Simulation summary

## IrLiNa₂Cl₆ (R3, rhombohedral)
hybrid DFT (HSE06) results
calculated least direct gap: 3.87 eV
calculated band gap with spin-orbit coupling: 3.69 eV
calculated least direct gap with spin-orbit coupling: 3.69 eV

## CaSr₅S₆ (C2/m, monoclinic)
GW (G0W0 from r2SCAN) results
calculated least direct gap: 4.85 eV
quasiparticle weight at valence top: 0.78
quasiparticle weight at conduction bottom: 0.83
calculated band gap with spin-orbit coupling: 4.35 eV
calculated least direct gap with spin-orbit coupling: 4.84 eV

## IrThSb (F-43m, cubic)
hybrid DFT (HSE06) results
calculated least direct gap: 1.14 eV
calculated band gap with spin-orbit coupling: 1.00 eV
calculated least direct gap with spin-orbit coupling: 1.00 eV

## WBa₂O₃F₄ (Cc, monoclinic)
GW (G0W0 from r2SCAN) results
calculated least direct gap: 6.28 eV
quasiparticle weight at valence top: 0.76
quasiparticle weight at conduction bottom: 0.81
calculated band gap with spin-orbit coupling: 6.18 eV
calculated least direct gap with spin-orbit coupling: 6.18 eV

## LiSr2YTe4 (P2/m)
hybrid DFT (HSE06) results
calculated least direct gap: 1.53 eV
calculated band gap with spin-orbit coupling: 1.23 eV
calculated least direct gap with spin-orbit coupling: 1.23 eV

## tetragonal CsPb2Br5 (I4/mcm)
hybrid DFT (HSE06) results
calculated least direct gap: 4.11 eV
calculated band gap with spin-orbit coupling: 3.27 eV
calculated least direct gap with spin-orbit coupling: 3.48 eV
lab value: optical gap = 3.54 eV (tetragonal layered, powder, solid-state electronic absorption)

## PdCdRbF₆ (Imma, orthorhombic)
hybrid DFT (HSE06) results
calculated least direct gap: 3.10 eV

## Ta₂TiBa₃O₉ (P-1, triclinic)
hybrid DFT (HSE06) results
calculated least direct gap: 0.66 eV

## ScCuS₂ (C2/m, monoclinic)
hybrid DFT (HSE06) results
calculated least direct gap: 1.97 eV
calculated band gap with spin-orbit coupling: 1.74 eV
lab value: ScCuS2 (P3m1): smallest direct gap = 2.3 eV (optical absorption), band gap = 1.8 eV (optical absorption)

## TiInAg₃Te₄ (P-43m, cubic)
hybrid DFT (HSE06) results
calculated least direct gap: 1.90 eV
calculated band gap with spin-orbit coupling: 1.65 eV
calculated least direct gap with spin-orbit coupling: 1.80 eV

## PdLaRbO₃ (C2/m, monoclinic)
DFT (r2SCAN) results
calculated least direct gap: 1.17 eV

## Li2SbBS4 (Pmn21)
hybrid DFT (HSE06) results
calculated least direct gap: 2.27 eV
calculated band gap with spin-orbit coupling: 1.77 eV
calculated least direct gap with spin-orbit coupling: 2.13 eV

## CsH₂ (C2/m, monoclinic)
hybrid DFT (HSE06) results
calculated least direct gap: 3.59 eV
calculated band gap with spin-orbit coupling: 3.52 eV

## (NH₄)₂CrF₅·6H₂O (P-3c1, trigonal)
hybrid DFT (HSE06) results
calculated least direct gap: 6.00 eV

## Sr2CoO4 (Cmce)
hybrid DFT (HSE06) results
calculated least direct gap: 1.82 eV

## selenium monosulfide (Fddd, orthorhombic)
hybrid DFT (HSE06) results
calculated least direct gap: 2.14 eV
calculated band gap with spin-orbit coupling: 2.01 eV

## CuK₂AsCl₆ (C2, monoclinic)
hybrid DFT (HSE06) results
calculated least direct gap: 2.88 eV
calculated band gap with spin-orbit coupling: 2.12 eV

## C17H15BF2N2O2 (P-1)
hybrid DFT (HSE06) results
calculated least direct gap: 2.53 eV
calculated band gap with spin-orbit coupling: 2.53 eV

## caesium tellurate (Pnma, orthorhombic)
hybrid DFT (HSE06) results
calculated least direct gap: 4.92 eV
calculated band gap with spin-orbit coupling: 4.93 eV
calculated least direct gap with spin-orbit coupling: 4.93 eV

## Sr₃LiSbO₆ (R-3c, rhombohedral)
hybrid DFT (HSE06) results
calculated least direct gap: 5.41 eV
calculated band gap with spin-orbit coupling: 5.06 eV
calculated least direct gap with spin-orbit coupling: 5.40 eV

## PdVSe4 (Cm)
hybrid DFT (HSE06) results
calculated least direct gap: 0.69 eV

## Li₄O₃H₃I (P2₁/m, monoclinic)
hybrid DFT (HSE06) results
calculated least direct gap: 5.61 eV
calculated band gap with spin-orbit coupling: 5.32 eV
calculated least direct gap with spin-orbit coupling: 5.32 eV

## Li₅Rb₂B₇O₁₄ (Ama2, orthorhombic)
hybrid DFT (HSE06) results
calculated least direct gap: 6.40 eV
calculated band gap with spin-orbit coupling: 6.14 eV

## TbSm₂K₃Se₆ (C2/m, monoclinic)
hybrid DFT (HSE06) results
remark: 4f levels left out
calculated least direct gap: 3.14 eV

## germanium(IV) oxide (Pna2₁, orthorhombic)
hybrid DFT (HSE06) results
calculated least direct gap: 5.78 eV
calculated band gap with spin-orbit coupling: 5.66 eV
lab value: GeO2 (rutile, P42/mnm): band gap = 4.68 eV, band gap = 4.6 eV (single crystal, spectroscopic ellipsometry)

## Rb2MoCl2F4 (C2/m)
hybrid DFT (HSE06) results
calculated least direct gap: 2.61 eV

## BaNa₂Si₂O₆ (P2₁, monoclinic)
GW (G0W0 from r2SCAN) results
calculated least direct gap: 7.50 eV
quasiparticle weight at valence top: 0.80
quasiparticle weight at conduction bottom: 0.87
calculated band gap with spin-orbit coupling: 7.50 eV
calculated least direct gap with spin-orbit coupling: 7.50 eV

## PuAlSrO₆ (P-31c, trigonal)
hybrid DFT (HSE06) results
calculated least direct gap: 2.99 eV

## SnCdSr₂Cl₈ (P2/m, monoclinic)
hybrid DFT (HSE06) results
calculated least direct gap: 4.33 eV
calculated band gap with spin-orbit coupling: 4.07 eV
calculated least direct gap with spin-orbit coupling: 4.27 eV

## CeBaK₂Se₄ (P2/m, monoclinic)
hybrid DFT (HSE06) results
calculated least direct gap: 1.84 eV
calculated band gap with spin-orbit coupling: 1.48 eV
calculated least direct gap with spin-orbit coupling: 1.64 eV

## NpLi₇Se₆ (R3, rhombohedral)
hybrid DFT (HSE06) results
calculated least direct gap: 1.39 eV

## TiO2 (Pnma)
hybrid DFT (HSE06) results
calculated least direct gap: 4.96 eV
calculated band gap with spin-orbit coupling: 4.77 eV
lab value: TiO2 (anatase, I41/amd): smallest direct gap = 3.98 eV (experiment quoted from earlier work); TiO2 (phase not stated): band gap = 3.03 eV (300 K)